{"compound": "Zn3SSe2", "space_group": "P3m1", "method": "PBEsol+D3", "calculated energy band gap [eV]": 1.18}
{"compound": "orthorhombic Al₅P₂As₂Sb", "space_group": "Imm2, no. 44", "method": "GGA-PBEsol", "bulk modulus K [GPa]": 73}
{"compound": "Cr3Si-type Nb₃Rh", "method": "vdW-DF2", "density of states within about 0.4 eV of the Fermi energy [states/eV per atom]": 0.996}
{"compound": "trigonal calcium lead selenide (Ca₂PbSe₃)", "space_group": "P3̄m1, no. 164", "method": "PET-OMAD-S (machine-learned potential)", "enthalpy of formation [eV atom⁻¹]": -1.52}
{"compound": "orthorhombic vanadium gallium nitride (V₃GaN)", "space_group": "Cmcm, no. 63", "method": "r²SCAN+D3(BJ)-ATM", "density of states within about 0.4 eV of the Fermi energy [states/eV per atom]": 0.710}
{"compound": "tetragonal intermetallic TiCu₂Al", "space_group": "P4mm, no. 99", "method": "GGA-PBEsol", "density of states within about 0.2 eV of the Fermi energy [states/eV per atom]": 0.616, "mean magnitude of the group velocity on the Fermi surface [10⁵ m/s]": 3.621, "G_VRH [GPa]": 46.74, "Hill-averaged Young's modulus [GPa]": 126.1, "elastic constant C11 [GPa]": 165.1, "elastic constant C12 [GPa]": 125.5}
{"compound": "cubic rubidium cesium oxide (RbCsO)", "space_group": "F4̄3m, no. 216", "method": "DFT-LDA", "hole conductivity effective mass (directional harmonic mean) [mₑ]": 2.064, "G_VRH [GPa]": 8.53, "Hill-averaged Young's modulus [GPa]": 23.57, "elastic constant C11 [GPa]": 76.56, "elastic constant C12 [GPa]": 11.23}
{"compound": "ScNiGe", "space_group": "P63mc", "method": "TPSS", "density of states within about 0.2 eV of the Fermi energy [states/eV per atom]": 0.652}
{"compound": "Li2ZnAsS4", "space_group": "I-42m", "method": "GGA-PBEsol", "remark": "doubtful: the average over energy may be far from the value at the Fermi level itself, and can even change the other way", "density of states within about 0.2 eV of the Fermi energy [states/eV per atom]": 0.375}
{"compound": "NbCoNiSi2", "space_group": "I-4m2", "method": "HSE", "magnetization M [μ_B/atom]": 0.39}
{"compound": "In2AlBi3", "space_group": "Cm", "method": "HSE", "enthalpy of formation [eV atom⁻¹]": 0.07}
{"compound": "monoclinic cesium rubidium copper phosphide (Cs₃RbCu₂P₂)", "space_group": "Pm, no. 6", "system": "-3.6% biaxial strain in the (100) plane, other dimensions held", "method": "r²SCAN+D4", "remark": "doubtful", "one-third of the trace of the high-frequency dielectric tensor": 6.376, "n_avg (long-wavelength limit, mean over directions)": 2.525}
{"compound": "tetragonal K₅AgO₂Te", "space_group": "P4/mmm, no. 123", "method": "AM05", "hole conductivity effective mass (directional harmonic mean) [mₑ]": 1.934}
{"compound": "rhombohedral titanium platinum tin silicide (Ti₂Pt₂SnSi)", "space_group": "R3m, no. 160", "method": "PBE0", "calculated energy band gap [eV]": 2.06}
{"compound": "wurtzite MgTe", "system": "+1.5% biaxial strain in the (0001) plane", "method": "r²SCAN", "wavenumber of the lowest-lying optical phonon at the Brillouin zone centre (negative if imaginary) [1/cm]": 43.28, "orientation-averaged phonon thermal conductivity at 300 K [W m-1 K-1]": 17.85, "κph(300 K) perpendicular to the c axis [W m-1 K-1]": 17.03, "κph ∥ c at 300 K [W m-1 K-1]": 19.50, "directionally averaged lattice thermal conductivity at 300 K without isotope scattering [W m-1 K-1]": 19.13}
{"compound": "monoclinic Ge₂Sn₂S₃Se", "space_group": "Cm, no. 8", "method": "HSE", "remark": "doubtful: it relaxed to a cell whose proportions differ from the given one's by over 8%", "enthalpy of formation [eV atom⁻¹]": -0.25}
{"compound": "hexagonal intermetallic MoAl₃", "space_group": "P6₃/mmc, no. 194", "method": "GGA-PBEsol", "V/N [Å³/atom]": 14.9, "measured": "MoAl3 (Cm): volume = 15.11 Å³/atom (diffraction)"}
{"compound": "trigonal cobalt nitride (Co₆N)", "space_group": "P3̄1m, no. 162", "method": "GGA-PBEsol", "wavenumber of the lowest-lying optical phonon at the Brillouin zone centre (negative if imaginary) [1/cm]": 141.4}
{"compound": "trigonal lithium lead fluoride (Li₂PbF₆)", "space_group": "P3̄1m, no. 162", "method": "vdW-DF2", "remark": "doubtful", "hole conductivity effective mass (directional harmonic mean) [mₑ]": 6.207}
{"compound": "tetragonal zirconium nickel silicide (ZrNi₂Si₂)", "space_group": "I4/mmm, no. 139", "system": "-0.75% uniaxial strain along [001]", "method": "HSE", "density of states within about 0.2 eV of the Fermi energy [states/eV per atom]": 0.351, "strain energy [meV atom⁻¹]": 0.284, "axial stress under uniaxial loading (tensile positive) [GPa]": -1.142}
{"compound": "InSnSb", "space_group": "F-43m", "system": "on the lattice of AgSnSb", "method": "GGA-PBEsol", "wavenumber of the lowest-lying optical phonon at the Brillouin zone centre (negative if imaginary) [1/cm]": 116.7}
{"compound": "Cu2Ga3", "space_group": "P-3m1", "method": "AM05", "density of states within about 0.2 eV of the Fermi energy [states/eV per atom]": 0.378}
{"compound": "IrInS", "space_group": "Pmn21", "method": "HSE", "calculated Eg^dir [eV]": 1.310}
{"compound": "InGa3P2As2", "space_group": "R3m", "system": "+2.25% shear strain between [0001] and [1-100]", "method": "DD-r²SCANH", "calculated Eg^dir [eV]": 1.054}